Q: What does PET-OMAD-S+D3(BJ) (machine-learned potential) give for rutile SnO2 (P42/mnm)?
A: The volume is 12 Å³/atom.
Experiment gives it a volume of 11.91 Å³/atom (diffraction).